| Crystal | Symmetry | System | Method | Calculated VBM–CBM gap [eV] | experiment |
|---|---|---|---|---|---|
| In3GaO6 | R-3 | no spin | r2SCAN | 2.0 | - |
| orthorhombic antimony selenide | Pnma | - | HSE06 | 1.4 | band gap = 1.2 eV (orthorhombic) |
| monoclinic Ba2BiTaO6 | - | - | r2SCAN0 | 4.5 | Ba2BiTaO6 (R-3): band gap = 3.2 eV (film, 40 nm, optical absorption) |
| orthorhombic LaPd2Si | Cmcm | - | r2SCAN | 0.0 | - |
| monoclinic AgMg2InS4 | Cm | - | r2SCAN | 1.1 | - |
| monoclinic Nb2O2(S2O5)(SO3)2 | Pc | - | r2SCAN | 2.2 | - |
| CaZn2Ge2 | I4/mmm | - | r2SCAN+rVV10 | 0.0 | - |
| cation-ordered rock-salt lithium orthoniobate | - | - | DD-r2SCANH with spin-orbit coupling | 6.8 | - |